Within HSE06 hybrid DFT, Cl₄HNa₅(100) (No. 139) (3.9 Å thick film) is found to have a valence band maximum below the vacuum level of 6.10 eV.

Within HSE06 hybrid DFT, N₂TaY(10-10) (No. 166) (4.6 Å thick film) is found to have a DOS near EF (about ±0.2 eV) of 0.124 states/eV per atom.

The point defect Lu(Sc) (next to 3 Sb, 2 Sc and 3 Te) in Sb₃Sc₁₀Te₃ (No. 189) (1/20 substitution) was studied in r2SCAN meta-GGA, where its DOS near EF (about ±0.4 eV) equals 0.749 states/eV per atom.

Within HSE06 hybrid DFT, Al₂MgS₃Se (No. 8) is found to have a volume per atom of 22.7 A^3/atom.

tricopper silicide(111) (No. 221) (10.4 Å thick film) was studied in DFT (PBEsol), where its theoretical energy gap equals 0.00 eV.

The neutral point defect Fᵢ in IO₆PbSc (No. 149) (27-atom host supercell, chemical potentials taken from the elemental phases) was studied in r2SCAN meta-GGA, where its formation enthalpy equals -1.11 eV.

Within HSE06 hybrid DFT, the point defect Pt(Zr) in tetragonal zirconia (1/16 substitution) is found to have a lattice constant a of 3.598 Å, a lattice constant c of 5.263 Å, an average bond length at the dopant site (4 nearest neighbors) of 1.996 Å and a ΔV/V (per-atom volumes) of 1.724 %.

The point defect Bi(S) in beta-mercury sulfide (No. 216) (1/16 substitution) was studied in optB88-vdW (remark: doubtful: it includes the strain energy of another functional's geometry), where its substitution energy E_sub equals 1.87 eV.

CoNiPt₄(101) (No. 123) (10.5 Å thick film) was studied in DFT (PBEsol), where its DOS near EF (about ±0.2 eV) equals 1.325 states/eV per atom, its spin polarization around the Fermi energy equals -47.02 % and its max. atomic spin moment ms equals 2.107 μ_B.

Within DFT (PBEsol), Ge substituting for Ga (next to 1 Au and 2 Ga) in Sc3Au2Ga4 (C2/m) (1 in 16) is found to have a DOS near EF (about ±0.4 eV) of 0.488 states/eV per atom.

Cu₆TiY (No. 25) was studied in HSE06 hybrid DFT, where its heat of formation equals -0.09 eV atom⁻¹.

Measurements on CoPO4 (Pnma) find an ordered moment of 3.1 μB (for Co, neutron powder diffraction). olivine cobalt(III) phosphate was studied in r2SCAN+rVV10 (remark: not the ground state), where its max. atomic spin moment ms equals 3.029 μ_B.

A neutral Zr vacancy (site 1 of 3) in Zr5Cu3 (P4/mmm) (32-atom cell, Zr-rich) was studied in optPBE-vdW (remark: doubtful: it includes the strain energy of another functional's geometry), where its formation enthalpy equals 1.80 eV.

Within r2SCAN meta-GGA, the point defect Hf(Nb) (site 2 of 7) in Nb₁₃Ti₃ (No. 38) (7.69% Hf substitution) is found to have a DOS near EF (about ±0.4 eV) of 1.427 states/eV per atom.

The (010) surface of La2NiSn4 (Amm2) (6.8 Å film) was studied in HSE06 hybrid DFT, where its WF equals 3.80 eV.

The neutral point defect Vac(Ge) in Ge₃La₄ (No. 220) (Ge-rich limit, 28-atom supercell) was studied in HSE06 hybrid DFT (remark: doubtful: it includes the strain energy of another functional's geometry), where its formation enthalpy equals 2.89 eV.

The neutral point defect Vac(Zn) (site 3 of 3) in CdS₃SeZn₃ (No. 25) (supercell size: 32 atoms) was studied in r2SCAN+D3(BJ)-ATM (remark: doubtful: the moment doesn't fit the electron count, so bands are partly filled on this k-mesh), where its theoretical maximum gap around the Fermi energy equals 1.984 eV and its theoretical E_gap (HOMO-LUMO) equals 0.000 eV.

Within HSE06 hybrid DFT, a neutral Te vacancy (site 2 of 3) in Pb3SeTe2 (P-1) (24-atom cell, from the pure elements) (remark: doubtful: it includes the strain energy of another functional's geometry) is found to have a formation enthalpy of 2.34 eV.

CaSr₄Zn (No. 123) was studied in HISS, where its theoretical energy gap equals 0.00 eV.

Within r2SCAN meta-GGA, the neutral point defect Vac(Te) (site 3 of 5) in Pb₂Se₅Sn₈Te₅ (No. 1) (40-atom host supercell, chemical potentials taken from the elemental phases) is found to have a formation enthalpy of 1.85 eV.

Within DFT-LDA, MnV₁₀(100) (No. 12) (20.6 Å thick film) is found to have a DOS near EF (about ±0.2 eV) of 1.424 states/eV per atom.

Within TASK, As₂SiTi₃Zr₃(10-10) (No. 189) (12.0 Å thick film) is found to have a WF of 3.19 eV.

Within DFT (PBEsol), the point defect Sb(Si) in GaPd₂SiSr (No. 129) (1/8 substitution) is found to have a substitution energy E_sub of 0.01 eV.

Within HISS, the (001) surface of TiPd2 (I4/mmm) (17.2 Å film) is found to have a DOS near EF (about ±0.2 eV) of 0.601 states/eV per atom.

Within r2SCAN meta-GGA, the neutral point defect Oᵢ in Se₂SnZn (No. 59) (32-atom host supercell, chemical potentials taken from the elemental phases) is found to have a formation enthalpy of -0.82 eV.

The point defect As(S) (next to 3 Zr) in a sheet of HfS₈Zr₃ (1/24 substitution) was studied in DFT (PBEsol), where its WF equals 6.22 eV.

CaCuLaNi(110) (No. 38) (7.1 Å thick film) was studied in HSE06 hybrid DFT (remark: doubtful: it includes the strain energy of another functional's geometry), where its E_surf equals 0.76 J m⁻².

The (110) surface of Mg2Sc2MnS6 (C2/m) (5.2 Å film) was studied in PET-OMat-S (machine-learned potential), where its E_surf equals 0.73 J m⁻².

paramontroseite VO2 (Pnma) was studied in HSE06 hybrid DFT, where its DOS near EF (about ±0.4 eV) equals 0.003 states/eV per atom and its max. atomic spin moment ms equals 0.880 μ_B.

Within r2SCAN meta-GGA, the neutral point defect Si(Co) (next to 3 Ge, 8 Ni and 2 Si) in Co₂Ge₃Ni₆Si (No. 6) (supercell size: 24 atoms) is found to have a DOS near EF (about ±0.4 eV) of 0.455 states/eV per atom.

Within DFT (PBEsol), the neutral point defect Rh(Ga) (5-fold site) in Ga₃LaRh (No. 107) (25-atom host supercell, chemical potentials taken from the elemental phases) is found to have a formation enthalpy of 0.04 eV.

Within DFT-LDA, the point defect Ga(Cu) in Cr₂CuTe₄ (No. 141) (1/4 substitution) (remark: doubtful: it includes the strain energy of another functional's geometry) is found to have a substitution energy E_sub of -0.29 eV.